PBEsol run on GePbN2O (space group Cm, No. 8) (remark: doubtful) finished: average electronic part of the relative permittivity = 6.657, directionally averaged long-wavelength refractive index = 2.580
HSE06 run on Ir3Zn (space group P4/mmm, No. 123) finished: density of states within about 0.2 eV of the Fermi energy = 0.513 states/eV per atom, mean Fermi speed = 6.472 10⁵ m/s, arithmetic mean of the Voigt and Reuss shear moduli = 146.4 GPa, Young's modulus (Voigt–Reuss–Hill average) = 374.0 GPa, c11 = 569.4 GPa, c12 = 118.9 GPa
GAM run on ScAlN2 (space group R-3m, No. 166), pressure: 7.5 GPa finished: V/N = 9.7 Å3/atom
HSE06+D3 run on SiSSe (space group C2/m), at 4 GPa finished: minimum optical phonon frequency ω_min at the Γ point (imaginary modes negative) = 89.43 cm⁻¹
rev-vdW-DF2 run on Hg5SSeTe3 (space group R3m, No. 160) finished: V/N = 33.6 Å3/atom
HSE06 run on Rb2MnSnS4 (space group I-42m, No. 121) finished: largest local spin magnetic moment μ_spin = 4.524 μ_B
PBEsol run on Sr2CaO2ClBr (space group I4mm, No. 107) finished: electron effective mass m* = 0.33 mₑ
HSE12+SOC run on Cr3Si-type Nb3Rh, +1.5% isotropic strain within the (001) plane finished: calculated bandgap = 0.00 eV; vs observed: unstrained Nb3Rh (Pm-3n): band gap = 0 eV (a metal, no gap)
PET-MAD-S 1.6 (machine-learned potential) run on YTiP2 (space group R-3m, No. 166) finished: formation enthalpy = -1.50 eV per atom
SG4 run on BaSr2CaSe3S (space group Pm, No. 6) finished: average electronic part of the relative permittivity = 5.408, directionally averaged long-wavelength refractive index = 2.325
PBEsol run on ZrZnAl2 (space group P4/mmm, No. 123) (remark: without LO-TO splitting) finished: highest phonon wavenumber at q = 0 (without LO–TO splitting) = 332 cm⁻¹
MS-B86bl run on PtB (space group I4/mmm) finished: density of states within about 0.4 eV of the Fermi energy = 0.104 states/eV per atom
PBEsol run on MgZr2Cu (space group P4mm, No. 99) finished: minimum optical phonon frequency ω_min at the Γ point (imaginary modes negative) = 115.8 cm⁻¹, phonon-limited basal-plane resistivity at 300 K = 31.62 μΩ cm, ρph(300 K) along c = 33.59 μΩ cm, electron-phonon coupling strength λ = 0.434, electron mean free path (EMFP) at 300 K = 5.570 nm
PBEsol run on rock-salt ZnTe finished: density of states within about 0.2 eV of the Fermi energy = 0.508 states/eV per atom, mean Fermi speed = 6.853 10⁵ m/s, relative energy vs. the sphalerite-type polymorph = 233.2 meV/atom
vdW-DF-cx run on Hg3Te2Cl2 (space group I213) finished: calculated min. direct gap = 1.906 eV; vs observed: smallest direct gap = 2.82 eV (295 K, absorption edge)
LDA run on Ta2Ru3 (space group Fmmm, No. 69) finished: calculated bandgap = 0.00 eV
HSE06 run on KSnH (space group P21/m, No. 11) finished: calculated bandgap = 0.85 eV
r2SCAN+D3(BJ) run on InSnS3 (space group P-31m, No. 162), lattice parameters set to InGeS3 values (remark: without LO-TO splitting) finished: highest phonon wavenumber at q = 0 (without LO–TO splitting) = 378 cm⁻¹
HSE06 run on BeZn3Se4 (space group P-4m2, No. 115) finished: calculated min. direct gap = 2.889 eV
LDA run on MgRuGa (space group I4mm) finished: V/N = 14.8 Å3/atom
HSE06 run on RbFeF6 (space group R-3m) finished: calculated bandgap = 4.02 eV
SCAN run on BaAu2Ga (space group R-3m, No. 166) finished: V/N = 25.1 Å3/atom
r2SCAN run on Sr6SnPbNF (space group F-43m, No. 216) finished: formation enthalpy = -1.34 eV per atom
PBEsol run on Zr2Ru3PdSi3 (space group Amm2, No. 38) finished: bulk modulus = 213 GPa
r2SCAN run on Hf2As (space group I4/mmm, No. 139) finished: density of states within about 0.2 eV of the Fermi energy = 0.619 states/eV per atom, mean Fermi speed = 3.856 10⁵ m/s, unscreened plasma energy averaged over polarisation directions = 3.900 eV, intraband plasma frequency ωp (E ∥ ab) = 3.266 eV, bare c-axis plasma frequency ωp,c = 4.929 eV, orientation-averaged ρλ product = 14.26 10⁻¹⁶ Ω m²
PBEsol run on Al2BAs3 (space group I-4m2) finished: θD from the mean sound velocity = 426.7 K
MACE-MPA-0 (machine-learned potential) run on Ni3In2Ge (space group P6/mmm, No. 191) finished: V/N = 16.5 Å3/atom
HSE06 run on Si3GeO8 (space group Pmmm) finished: V/N = 8.1 Å3/atom
PBEsol run on GaBP2 (space group P-4m2, No. 115) (remark: doubtful: the gap is so narrow that the bands may be inverted) finished: electron effective mass m* = 0.25 mₑ
r2SCAN run on Zn2BiS (space group R-3m) finished: density of states within about 0.2 eV of the Fermi energy = 0.236 states/eV per atom, mean Fermi speed = 8.993 10⁵ m/s
HISS run on V5Ni (space group Cmmm, No. 65), pressure: 6 GPa finished: calculated bandgap = 0.00 eV
PBEsol run on Rb2AgInCl6 double perovskite (space group Fm-3m) finished: V/N = 27.4 Å3/atom